Calculated properties

## Si7Ge (Cm, #8), Al atom occupying a Si lattice site (site 5 of 7), 7.14% Al-doped
r²SCAN results
unit-cell edge length a: 14.52 Å
unit cell dimension b: 3.862 Å
unit cell dimension c: 6.653 Å
average distance from the dopant site to its 4 nearest neighbors: 2.430 Å
relative change in volume per atom: 1.614 %

## nevskite (BiSe) (P-3m1, #164)
PBE+D3(BJ) results
unit-cell edge length a: 4.216 Å
unit cell dimension c: 22.58 Å
experiment: a = 5.99 Å (298 K)

## beta-CsCrCl3
PBEsol results
remark: not the ground state
unit-cell edge length a: 12.41 Å
unit cell dimension b: 7.111 Å
unit cell dimension c: 6.125 Å
crystal density: 3.580 g/cm^3
mean nearest-neighbor separation: 2.613 Å
β (conventional cell): 91.06 deg

## Ti3HfCN3 (R3m, #160)
PBE results
unit-cell edge length a: 3.086 Å
unit cell dimension c: 30.05 Å
crystal density: 7.561 g/cm^3
mean nearest-neighbor separation: 2.160 Å
shortest interatomic distance: 2.136 Å

## CdZn3S2Se2 (P3m1, #156)
PBE results
unit-cell edge length a: 4.020 Å
unit cell dimension c: 13.33 Å

## ReO3-type WO3, H atom occupying an O lattice site, site fraction 1/24
PBEsol results
unit-cell edge length a: 3.802 Å
average distance from the dopant site to its 2 nearest neighbors: 1.928 Å
relative change in volume per atom: -0.421 %

## Bi2In2As3Br3, nanosheet
rVV10 results
unit-cell edge length a: 4.179 Å
unit cell dimension b: 7.008 Å
geometric thickness (center to center of the outermost atoms): 7.650 Å

## Ca3NSb (Pm-3m)
PBE results
unit-cell edge length a: 4.873 Å
experiment: a = 4.854 Å (cubic antiperovskite)

## Li4SiGeO6 (Cm)
PBEsol results
unit-cell edge length a: 5.425 Å
unit cell dimension b: 9.505 Å
unit cell dimension c: 4.759 Å
crystal density: 3.038 g/cm^3
mean nearest-neighbor separation: 1.757 Å
β (conventional cell): 90.18 deg

## Hg6Se5Te (P3m1, #156)
r²SCAN results
unit-cell edge length a: 4.416 Å
unit cell dimension c: 21.71 Å

## HfNi2Si2 (I4/mmm, #139), at a (001) biaxial strain of -1.6%
PBE results
unit-cell edge length a: 3.692 Å
unit cell dimension c: 9.853 Å

## TiCoAgAl (P4mm, #99), Hf atom occupying a Ti lattice site, -3.6% biaxial strain in the (001) plane, 1/8 doping
PBEsol results
unit-cell edge length a: 2.738 Å
unit cell dimension c: 7.382 Å
average distance from the dopant site to its 13 nearest neighbors: 2.805 Å
relative change in volume per atom: 0.704 %

## MgZnO2 (P3m1, #156)
PBEsol results
unit-cell edge length a: 3.265 Å
unit cell dimension c: 15.42 Å

## Na2TaO3 (C2/m, #12)
r²SCAN results
unit-cell edge length a: 5.502 Å
unit cell dimension b: 9.122 Å
unit cell dimension c: 5.801 Å

## Zr2CSn MAX phase (P63/mmc)
PBE results
unit-cell edge length a: 3.379 Å
unit cell dimension c: 14.71 Å
experiment: a = 3.358 Å (powder)

## rutile (TiO2)
PBEsol results
unit-cell edge length a: 4.594 Å
unit cell dimension c: 2.940 Å
crystal density: 4.274 g/cm^3
mean nearest-neighbor separation: 1.943 Å
shortest interatomic distance: 1.943 Å
experiment: a = 4.594, c = 2.959 Å (rutile), density = 4.24 g/cm³ (rutile, specific gravity of mineral)

## BP, slab model of the (110) surface, ca. 10 Å thick
PBEsol results
unit-cell edge length a: 3.198 Å
unit cell dimension b: 4.523 Å
mean nearest-neighbor separation: 1.924 Å
geometric thickness (center to center of the outermost atoms): 8.263 Å

## WGeSi (I4mm), Sb substituting for Ge, 1 in 9
PBEsol results
unit-cell edge length a: 3.273 Å
unit cell dimension c: 8.092 Å
average distance from the dopant site to its 10 nearest neighbors: 2.732 Å
relative change in volume per atom: 1.945 %

## Mg6O4SeS (P-3m1)
PBEsol results
unit-cell edge length a: 3.240 Å
unit cell dimension c: 16.18 Å

## Pb3S2Se (I4/mmm, #139)
PBEsol results
unit-cell edge length a: 4.219 Å
unit cell dimension c: 17.88 Å
crystal density: 7.980 g/cm^3
mean nearest-neighbor separation: 2.943 Å
shortest interatomic distance: 2.924 Å

## GaAl5PAs5 (Pm, #6)
PBE results
unit-cell edge length a: 6.976 Å
unit cell dimension b: 4.029 Å
unit cell dimension c: 9.864 Å

## Ga10AlInP10As2 (P1, #1), Ge atom occupying a P lattice site (site 9 of 10), site fraction 1/10
PBEsol results
unit-cell edge length a: 7.707 Å
unit cell dimension b: 7.929 Å
unit cell dimension c: 10.40 Å
average distance from the dopant site to its 4 nearest neighbors: 2.435 Å
relative change in volume per atom: 1.003 %

## rock-salt CaO
PBE results
unit-cell edge length a: 4.831 Å
crystal density: 3.303 g/cm^3
mean nearest-neighbor separation: 2.416 Å
shortest interatomic distance: 2.416 Å
experiment: a = 4.797 Å (face-centred cubic), density = 3.32 g/cm³ (theoretical density)

## Li2BiNbO6 (R-3)
PBE results
unit-cell edge length a: 5.266 Å
unit cell dimension c: 14.48 Å